crystal & space group & case & method & remark & calculated E$_{g}$^dir [eV] & measured \\
\hline
Rb$_{2}$Mg$_{2}$SbBi & #99 & uniaxial strain ∥ [001]: +2% & DFT (PBE) & - & 0.625 & - \\
rutile SnO2 & P42/mnm & at 4.5 GPa & DFT-LDA & - & 0.848 & SnO2 (tetragonal, P42/mnm) at ambient pressure: band gap 3.6 eV \\
MgCdSSe & #25 & - & r2SCAN meta-GGA & - & 2.161 & - \\
ordered Sn$_{0.5}$Si$_{0.5}$O$_{2}$ & #166 & - & HSE06@PBE & - & 4.734 & - \\
CaZn2P2 & P-3m1 & - & B3LYP & - & 2.273 & - \\
BiSrO$_{2}$I & #63 & uniaxial strain ∥ [100]: -1.5% & r2SCAN meta-GGA & - & 3.788 & - \\
BiSbTe$_{3}$ & #160 & strained +3% in shear between [11$\bar{2}$0] and [1$\bar{1}$00] & HSE03 & - & 0.209 & - \\
MoWS$_{2}$Se$_{2}$ & #156 & - & PBE0@PBE & - & 2.799 & MoWS2Se2 (alloy, P63/mmc): optical gap 1.74 eV (nanostructure, UV-Vis absorbance) \\
rock-salt MgS & Fm-3m & +5.4% shear strain between [001] and [110] & GW (G₀W₀@PBE) & - & 4.688 & - \\
anti-Ruddlesden-Popper Ca$_{4}$Sb$_{2}$O & #139 & using the Ca$_{4}$Bi$_{2}$O cell parameters & HSE06@PBE & - & 2.056 & - \\
ordered Ge$_{1.5}$Si$_{1.5}$N$_{4}$ & #6 & biaxial ε$_{∥}$ = -1.2%, (100) plane & PBE+D3(BJ) & - & 3.278 & - \\
cubic zinc monosulfide & - & biaxial ε$_{∥}$ = -2.4%, (001) plane & GW (G₀W₀@LDA) & - & 3.401 & unstrained ZnS (zincblende, F-43m): band gap 3.54 eV (300 K, direct) \\
sodium bromide & #225 & using the NaCl cell parameters & GLLB-SC & - & 8.309 & unstrained NaBr (rock salt, Fm-3m): band gap 7.1 eV (mostly low-temperature values) \\
MgCd2ZnS4 & P3m1 & -1% uniaxial strain along [1-100] & mBJ & - & 2.935 & - \\
SiCO$_{4}$ & #65 & P = 5 GPa & HSE06@PBE & - & 4.158 & - \\
ordered Si$_{0.5}$Ge$_{0.5}$ & #187 & - & DFT-LDA & doubtful: the gap is so narrow that the bands may be crossed or inverted & 0.381 & - \\